ThAs (Fm-3m) by DFT-PBE → volume 27.1 Å³ per atom [measured: volume 26.62 Å³/atom (diffraction)]